DFT results

CsRbAgSb (Ama2, No. 40) (+3% (001) biaxial strain, out-of-plane dimension fixed) was studied in GW (G0W0 from HSE06), where its computed minimum direct band gap equals 2.027 eV.
Ru3Zn (P-6m2) (+2% biaxial strain in the (10-10) plane) was studied in HSE06 (remark: without LO-TO splitting), where its maximum zone-center phonon frequency (no LO-TO splitting) equals 264 cm^-1.
Within HSE06, Sr5MgS6 (C2/m, No. 12) (uniaxially strained by +1.2% along [010]) is found to have a V/N of 26 Å³ per atom.
Within MACE-MPA-0 (machine-learned potential), GaAuO3 (Cmmm, No. 65) is found to have a bulk modulus K of 119 GPa.
TaCrSiC3 (P3m1) was studied in HSE06 (remark: without LO-TO splitting), where its maximum zone-center phonon frequency (no LO-TO splitting) equals 746 cm^-1.
Within HSE06+D3(BJ), ordered Zr0.5Ti0.5Te2 (C2/m, No. 12) (uniaxially strained by +1.2% along [100]) is found to have a V/N of 26 Å³ per atom.
Within r²SCAN, CePdBi (P6_3/mmc, No. 194) is found to have a lowest Γ-point phonon frequency excluding acoustic modes (imaginary reported as negative) of -61.63 cm^-1.
Ag2In2Se3S (Pm, No. 6) (uniaxially strained by -1% along [010]) was studied in optB86b-vdW, where its computed E_gap equals 0.0 eV.
Within r²SCAN, SrRh2Sn2 (Fmmm, No. 69) is found to have an average DOS within approximately ±0.4 eV of the Fermi level of 0.435 states/eV per atom.
Within PET-OMAD-S (machine-learned potential), BaAg3Ge (I4mm, No. 107) is found to have a VRH shear modulus G of 16.70 GPa, a Hill Young's modulus E_H of 45.88 GPa, a c11 of 104.6 GPa, a c12 of 23.40 GPa, a c13 of 52.30 GPa and a c33 of 79.12 GPa.
Within PBEsol, Cu3Sc (I4/mmm, No. 139) is found to have a computed E_gap of 0.0 eV.
Within HSE06, Zr2CoNi (P21/m) (at 4 GPa) is found to have a computed E_gap of 0.0 eV.
Within HSE06, K2TlVSe4 (I-42m, No. 121) (under uniaxial strain of +2% in the [001] direction, other dimensions fixed) (remark: without LO-TO splitting) is found to have a maximum zone-center phonon frequency (no LO-TO splitting) of 378 cm^-1.
Within r²SCAN, Sn3Ge2Pb (I-4m2) is found to have an average DOS within approximately ±0.2 eV of the Fermi level of 0.089 states/eV per atom.
In4As2NP (Cm, No. 8) (under uniaxial strain of +3% in the [001] direction, other dimensions fixed) was studied in PBEsol, where its elastic strain energy equals 6.582 meV/atom and its uniaxial stress (+ tensile, − compressive) equals 2.905 GPa.
ScPt6Cu (P4/mmm, No. 123) was studied in PET-OMat-S (machine-learned potential), where its VRH shear modulus G equals 73.29 GPa, its Hill Young's modulus E_H equals 196.2 GPa, its c11 equals 264.1 GPa, its c12 equals 168.9 GPa, its c13 equals 172.3 GPa and its c33 equals 268.2 GPa.
Ag2Li2SrP2 (R-3m, No. 166) was studied in r²SCAN, where its computed E_gap equals 0.6 eV.
Within r²SCAN, BaRhGa3 (I4mm) is found to have an average DOS within approximately ±0.2 eV of the Fermi level of 0.558 states/eV per atom, a directionally averaged bare plasma frequency of 4.934 eV, an in-plane Drude plasma frequency of 5.411 eV, a Drude plasma frequency for light polarized along c of 3.804 eV, a directionally averaged resistivity–mean free path product of 12.68 10⁻¹⁶ Ω m² and a basal-plane ρλ of 10.30 10⁻¹⁶ Ω m².
Ta2TiMoP4 (P3m1, No. 156) was studied in PBEsol, where its lowest Γ-point phonon frequency excluding acoustic modes (imaginary reported as negative) equals 107.9 cm^-1.
Within r²SCAN, Cu2Ag3 (Immm) is found to have an E_f of 0.1 eV per atom.
Hf2ZrN2 (R3m) was studied in PBEsol, where its computed E_gap equals 0.0 eV.
Al2BP3 (P3m1, No. 156) (-0.5% biaxial strain parallel to (0001)) was studied in PBEsol, where its V/N equals 17 Å³ per atom.
ordered Ge0.7Si0.3 (R3m, No. 160) (+2.4% (11-20) biaxial strain, out-of-plane dimension fixed) was studied in PBEsol (remark: without LO-TO splitting), where its maximum zone-center phonon frequency (no LO-TO splitting) equals 434 cm^-1.
As measured, unstrained Li3TaO4 (C2/c) has a volume of 9.43 Å³/atom (293 K, diffraction). Within r²SCAN, lithium orthotantalate (Li3TaO4) (C2/m, No. 12) (-1% biaxial strain parallel to (001)) is found to have a V/N of 9 Å³ per atom.
MgIn3O (Pm-3m) was studied in N12, where its V/N equals 22 Å³ per atom.
Cd4ZnS4Se (R3m, No. 160) (+2.4% biaxial strain parallel to (0001)) was studied in rev-vdW-DF2, where its V/N equals 26 Å³ per atom.
Experimentally, unstrained ZnP2 (P43212) has a smallest direct gap of 2.46 eV (at an unstated temperature). Within MS0, alpha-zinc diphosphide ([001], [100] shear strain component = +1.5%) is found to have a computed minimum direct band gap of 2.159 eV.
Within RPA@r2SCAN, GaAlBN3 (Imm2) is found to have an E_f of -0.9 eV per atom.
Within MS2, Sc2HfAlN (P4/mmm, No. 123) is found to have a V/N of 17 Å³ per atom.
Within PBEsol, CGe5Si2 (Pmm2, No. 25) is found to have a lowest Γ-point phonon frequency excluding acoustic modes (imaginary reported as negative) of 70.23 cm^-1.
Within PBEsol, ordered AlAs0.5Sb0.5 (I-42d, No. 122) is found to have a c33 of 92.07 GPa, a c44 of 43.53 GPa, a Hill-averaged Poisson ratio of 0.271, an estimated Vickers hardness (empirical correlation) of 5.076 GPa, a polycrystalline longitudinal elastic wave velocity v_l of 5.151 km/s and an aggregate shear-wave velocity V_S of 2.888 km/s.
Within r²SCAN, Sn4S6TeSe (P3m1, No. 156) is found to have an electron band mass of 0.42 mₑ.